First-principles data

compound, space group, system, functional, remark, result, measured
As1 La2 Te1, P4/mmm, "(110)-oriented surface, 6.3-Å-thick slab", vdW-DF2, -, work function 3.30 eV, -
Mo2 Nb2 W3, R-3m, "neutral W-on-Nb antisite (WNb), supercell of 28 atoms", r2SCAN meta-GGA, -, density of states within about 0.4 eV of the Fermi level 0.426 states/eV per atom, -
Ba7Al4Ge9, Fmm2, "neutral Ge vacancy (site 2 of 5), 40-atom cell", DFT (PBEsol), -, density of states within about 0.4 eV of the Fermi level 0.387 states/eV per atom, -
B-tantalum(V) oxide, C2/c, "(001)-oriented surface, 8.1-Å-thick slab", HSEsol, -, ionization potential 9.53 eV, -
Ba4 Ca1 Zn1, -, "(101)-oriented film, ~8 Å thick, indexed on the ordered crystal's axes", PBEsol+D3(BJ), -, calculated band gap 0.00 eV, -
Hf1 Mo6 Ta5, Immm, "(001)-oriented surface, 20.4-Å-thick slab", r2SCAN meta-GGA, -, mean distance to the nearest neighbour 2.760 Å; distance between the film's outermost nuclei 18.29 Å; shortest distance between two atoms 2.703 Å, -
C2 Hf4 N3 Ti1, Immm, "(001)-oriented surface, 7.9-Å-thick slab", DFT-LDA, doubtful: it includes the strain energy of another functional's geometry, surface energy 4.43 J/m², -
Ir2 Mn1 Ni6, P-1, "(100)-oriented surface, 8.6-Å-thick slab", PBEsol+DMFT, not the ground state, largest lasting moment of a d shell in the paramagnet 3.664 μB; largest instantaneous moment of a d shell 3.811 μB, -
Hf1 Sb2 Sc1 Ti2, I4mm, "(100)-oriented surface, 3.9-Å-thick slab", SevenNet-l3i5 (machine-learned potential), -, surface energy 1.11 J/m², -
As5 P1 Sc6, C2/m, "(010)-oriented surface, 5.7-Å-thick slab", DFT-LDA, -, work function 4.40 eV, -
VMo3Ga2C2, P3m1, "(11-20) surface, 4.5 Å film", r2SCAN meta-GGA, -, work function 4.03 eV, -
Cs2 F6 Na1 Ti1, Fm-3m, "(110)-oriented surface, 12.3-Å-thick slab", DFT (PBEsol), -, density of states within about 0.2 eV of the Fermi level 0.629 states/eV per atom; spin polarisation near the Fermi level 100 %; largest spin moment on one atom 0.829 μB, -
scandium orthotantalate, Pmn2_1, "(010)-oriented surface, 12.6-Å-thick slab", DFT (PBEsol), -, surface energy 0.86 J/m², -
Ba2Mg2ScBi4, C2/m, "(001) surface, 14.4 Å film", DFT (PBEsol), -, density of states within about 0.2 eV of the Fermi level 0.170 states/eV per atom, -
Cu1 Ni2, C2/c, "(010)-oriented surface, 8.6-Å-thick slab", EAM (force field), -, surface energy 2.85 J/m², -
cubic antiperovskite Ca3GeO, Pm-3m, "Zr substituting for Ca (ZrCa), substitution level 1/21", HSE06 hybrid DFT, -, calculated widest gap near the Fermi level 0.227 eV; calculated gap between filled and empty levels 0.227 eV; net spin moment of the cell 2 μB; largest spin moment on one atom 0.858 μB, "undoped Ca3GeO (Imma): band gap = 0.8 eV (powder, diffuse reflectance)"
tin ditelluride, Pa-3, "(110)-oriented surface, 10.6-Å-thick slab", HSE06 hybrid DFT, -, calculated band gap 0.90 eV, -
Ag4 Mg5 Zn1, P4/mmm, -, HSE06 hybrid DFT, -, calculated band gap 0.00 eV, -
CaCu4Zn2, I4/mmm, "(101) surface, 7.8 Å film", SOGGA, -, work function 4.37 eV, -
strontium tin oxide, R-3c, "Ag substituting for Sr (AgSr), 25% Ag doping", r2SCAN meta-GGA, -, net spin moment of the cell 1 μB, -
tellurium(IV) oxide, P2_12_12_1, -, DFT (PBEsol), -, lattice constant a 4.294 Å; lattice constant b 4.941 Å; lattice constant c 8.565 Å, "a = 4.343 Å (single crystal, 296 K, single-crystal X-ray diffraction, on the paper's own axes)"
Al1 Mg1 Zn1, P31m, "neutral missing Zn atom (VZn) (next to 6 Al and 3 Mg), supercell of 27 atoms", optB88-vdW, -, density of states within about 0.4 eV of the Fermi level 0.359 states/eV per atom, -
In4 N3 P1, Pm, "neutral missing N atom (VN) (site 1 of 3), 32 atoms per supercell, pure elements as reference", HSE06 hybrid DFT, doubtful: it includes the strain energy of another functional's geometry, formation energy 0.94 eV, -
Al6 Co1 Ru5, P4/mmm, "neutral missing Ru atom (VRu) (site 2 of 3), supercell of 24 atoms", MS0, -, density of states within about 0.4 eV of the Fermi level 0.675 states/eV per atom, -